DFT results

LDA predicts that Pb₄Ge₃Sn in R3m, No. 160 has a formation energy of 0.24 eV per atom.

r2SCAN predicts that Zr2TiO in C2/c has a density of 6.171 g/cm³, a mean distance to the nearest neighbour of 2.179 Å, a lattice constant a of 9.288 Å, a lattice constant b of 5.627 Å, a lattice constant c of 6.052 Å and a β of the conventional cell of 123.0 °.

HSE06 predicts that Co2SbAsS2 in P21 (+1% uniaxial strain along [001]) has a lowest optical phonon at the zone centre (negative if imaginary) of 131.9 cm⁻¹.

PET-OMAD-S (machine-learned potential) predicts that AgAlSiTe₃Se in P1, No. 1 has a transverse speed of sound in a polycrystal of 1.888 km/s and an elastic Debye temperature of 205.2 K.

TPSS predicts that CaSiAs2 in I-42d has a calculated band gap of 0.86 eV.

rVV10 predicts that selenium monosulfide in P1, No. 1 (+3% biaxial (010) strain at constant perpendicular cell length) (remark: doubtful: it relaxed to a cell whose proportions differ from the given one's by over 8%) has an energy relative to the unstrained cell of 10.91 meV/atom and a mean in-plane stress, positive in tension of 2.162 GPa.

ωB97X gives Sr2SbAsH2 in Pm a calculated band gap of 4.91 eV.

LDA gives SnGeSi in P3m1, No. 156 (-1% (0001) biaxial strain) a density of states within about 0.2 eV of the Fermi level of 0.050 states/eV per atom.

PBEsol gives BeCu₂GeS₄ in I4̄2m, No. 121 a shear modulus (Hill average) of 41.20 GPa, a Young's modulus (Hill average) of 107.3 GPa, an elastic constant C11 of 122.8 GPa, an elastic constant C12 of 71.60 GPa and an elastic constant C13 of 73.63 GPa.

PET-OMAD-S (machine-learned potential) gives CaCu₂GaAl in I4̄m2, No. 119 a lowest optical phonon at the zone centre (negative if imaginary) of 113.3 cm⁻¹.

PET-MAD-S 1.6 (machine-learned potential) predicts that monoclinic gallia (-1% strain applied along the [010] axis) has a volume of 10.5 Å³ per atom. In experiments on unstrained Ga2O3 (C2/m), the volume is 10.44 Å³/atom (273 K, diffraction).

r2SCAN+rVV10 predicts that TaNbB₄ in Pmmm, No. 47 (m/n superlattice, m = 1, n = 1) has a calculated band gap of 0.00 eV.

r2SCAN predicts that Y₄Au₃Li in P4/mmm, No. 123 (+2.4% (001) biaxial strain) (remark: without LO-TO splitting) has a highest zone-center phonon of 318 cm⁻¹.

HISS gives Sn₃NO₄F₃ in R3, No. 146 (under 10 GPa) a lowest optical phonon at the zone centre (negative if imaginary) of 64.15 cm⁻¹.

r2SCAN predicts that WNi₂Au in P4/mmm, No. 123 has a density of 15.29 g/cm³, a mean distance to the nearest neighbour of 2.623 Å, a lattice constant a of 2.711 Å, a lattice constant c of 7.360 Å and a mean distance from the Au site to its 12 nearest neighbours of 2.718 Å.

HSE06 gives In5GaP4Sb2 in C222 (-0.5% uniaxial strain along [010]) a volume of 27.5 Å³ per atom.